Computed values

GGA-PBEsol predicts that Cu3 Hg4 Pt1 (#47) has a mean atomic volume of 16.2 Å3/atom. r²SCAN predicts that Ag4 Al1 Ga1 (#6) has a mean atomic volume of 16.7 Å3/atom. MACE-MPA-0 (machine-learned potential) predicts that Al1 K1 O6 Ti2 (#15) has a mean atomic volume of 15.3 Å3/atom. r²SCAN predicts that Ag1 Au3 Ga3 (#42) has a mean atomic volume of 17.4 Å3/atom. r²SCAN gives Ag2 Ba1 Zn2 (#69) a mean atomic volume of 23.1 Å3/atom. r²SCAN predicts that Ag4 Ba1 Zn4 (#87) has a mean atomic volume of 21.2 Å3/atom. SevenNet-l3i5 (machine-learned potential) predicts that Ga4Al2P4SbAs (Cmmm) has a mean atomic volume of 18.1 Å3/atom. GGA-PBEsol predicts that Cs1 Nb1 Se4 Tl2 (#121) has a mean atomic volume of 32.5 Å3/atom. HSE predicts that Mg4 Se4 Sn1 Te1 (#8) has a mean atomic volume of 29.3 Å3/atom. MACE-MPA-0 (machine-learned potential) gives C2 Cs1 Ga1 O6 (#2) a mean atomic volume of 14.2 Å3/atom. GGA-PBEsol gives Ca2 Zn3 (#127) a mean atomic volume of 22.4 Å3/atom. Experimentally, Li1 O8 Ta3 (C2/c) has a volume of 11.41 Å³/atom (diffraction). SevenNet-0+D3(BJ) (machine-learned potential) gives Li1 O8 Ta3 (#14) a mean atomic volume of 11.5 Å3/atom. Measurements on SrTa2O6 (Pnma) find a volume of 13.12 Å³/atom (diffraction). r²SCAN gives SrTa2O6 (strontium metatantalate) (#12) a mean atomic volume of 14.7 Å3/atom. MACE-MPA-0 (machine-learned potential) predicts that Au1 Br5 K2 (#107) has a mean atomic volume of 35.7 Å3/atom. MACE-MPA-0 (machine-learned potential) gives Cd1 Hg1 Se1 Te7 Zn6 (#8) a mean atomic volume of 30.7 Å3/atom. r²SCAN gives SnGeN2 (Ima2) a mean atomic volume of 13.9 Å3/atom. HSE predicts that Na5 O4 P1 Te1 (#129) has a mean atomic volume of 19.0 Å3/atom. PET-OMAD-S (machine-learned potential) predicts that C1 Mg3 Te1 (#221) has a mean atomic volume of 17.8 Å3/atom. r²SCAN predicts that NaLi3Ca4Tl4Sn4 (P-43m) has a mean atomic volume of 26.0 Å3/atom. GGA-PBEsol predicts that Cl3 Hg1 Tl1 (#62) has a mean atomic volume of 27.2 Å3/atom. PET-OMat-S (machine-learned potential) gives Fe6Co2Pt (Immm) a mean atomic volume of 12.2 Å3/atom. GGA-PBEsol gives Au6 Cr1 Pd2 (#12) (remark: not the ground state) a mean atomic volume of 16.1 Å3/atom. mBEEF predicts that B2 Ti3 Zr1 (#8) has a mean atomic volume of 13.8 Å3/atom. r²SCAN gives Hf2TiSiGe (Cm) a mean atomic volume of 17.8 Å3/atom.